DFT results

According to revTPSS, Ti₅TaAl₂C₄ (P3m1) (+2.4% biaxial strain in (0001), no Poisson relaxation) has an average DOS within approximately ±0.4 eV of the Fermi level of 0.324 states/eV per atom.
According to DFT-PBEsol, Zn₂SeS (P3m1) has a cell length a of 3.879 Å, a unit-cell edge length c of 12.75 Å, a density of 4.835 g/cm3, a mean distance to the closest neighbouring atom of 2.359 Å, a shortest Zn–neighbor distance in the first coordination shell of 2.319 Å and a maximum first-shell Zn–neighbour separation r_max of 2.445 Å.
At the DFT-PBE level, SrMgBr4 (R-3m) shows an effective mass of electrons of 0.31 m₀.
According to DFT-PBEsol, Al3Ga2Sb3As2 (R3m) has a volume per atom of 26.5 Å3/atom.
At the WC level, molybdenum phosphide (Fm-3m) shows an average DOS within approximately ±0.2 eV of the Fermi level of 1.177 states/eV per atom and an average band velocity magnitude at EF of 3.987 10⁵ m/s.
At the DFT-PBE level, hafnium monosilicide (Cmmm) shows a volume per atom of 17.7 Å3/atom. Experimentally, HfSi (Pnma) has a volume of 16.97 Å³/atom (diffraction).
At the DFT-PBE level, NbW (Pm-3m) (at 12 GPa) shows a computed energy band gap of 0.00 eV.
At the DFT-PBEsol level, Sn₂GeSi₃N₈ (Pm) (under biaxial strain of +1.5% in the (001) plane) shows an effective mass of electrons of 0.31 m₀.
According to DFT-PBEsol, B3NP2 (Imm2) has a lowest ω_opt(Γ) (< 0 if imaginary) of 286.5 1/cm.
According to SevenNet-0+D3(BJ) (machine-learned potential), AuBiAsI (R3m) (lattice parameters set to AuBiAsBr values) has a lowest ω_opt(Γ) (< 0 if imaginary) of -29.09 1/cm.
At the GW (G0W0@PBE) level, Al₂SbAs (R3m) shows a computed energy band gap of 1.21 eV.
According to rev-vdW-DF2, WNbSe2Te2 (P3m1) (-0.8% biaxial strain in the (0001) plane) has a total energy per atom referenced to zero strain of 1.729 meV per atom and an average in-plane normal stress (+ tensile, − compressive) of -1.336 GPa.
At the DFT (LDA) level, matlockite PbFCl shows a computed Eg (direct) of 3.220 eV. In the lab, it shows an optical gap of 4.59 eV (single crystal, transmission edge).
At the MACE-MPA-0 (machine-learned potential) level, HfMoTiO₆ (P3m1) shows a volume per atom of 10.4 Å3/atom.
At the PET-OMat-S (machine-learned potential) level, half-Heusler VFeSb shows a volume per atom of 16.2 Å3/atom.
At the rVV10 level, MgGe₂PbO₅ (P3m1) (pressure: 1.5 GPa) shows a volume per atom of 14.5 Å3/atom.
At the PET-OMAD-S (machine-learned potential) level, mercury telluride (F-43m) shows a B0 of 37 GPa. Measurements on it find a bulk modulus of 47.59 GPa.
At the DFT-PBE level, a 2D slab of gallium(II) sulfide (ΔL/L0 = +1% along the in-plane direction orthogonal to a shortest lattice vector, other dimensions clamped) shows an ionisation energy of 6.24 eV.
At the RPBE+D3 level, Be₂BiI (P3m1) shows a volume per atom of 27.0 Å3/atom.
According to DFT-PBEsol, Mg₇S₅Se₂ (I-4m2) (remark: doubtful) has a hole effective mass (harmonic mean over directions) of 1.084 m₀.
According to DFT-PBE, a 2D slab of CaPb₃I₈ (biaxially strained in plane by +1.5%) has an electron affinity of 3.83 eV.
At the DFT-PBE level, indium antimonide (P-6m2) shows a formation energy from the elements of 0.11 eV per atom. Experiment gives InSb (cubic, F-43m) a formation enthalpy of -30.5 kJ/mol (298 K).
At the revPBE level, orthorhombic barium titanate (under biaxial strain of +1.2% in the (100) plane) shows a computed energy band gap of 2.58 eV. Experiment gives BaTiO3 (P4mm) a band gap of 3.3 eV (n-type).
According to DFT-PBEsol, Ag₂Cu₂Al (R3m) (under biaxial strain of +1.6% in the (0001) plane) has a computed energy band gap of 0.00 eV.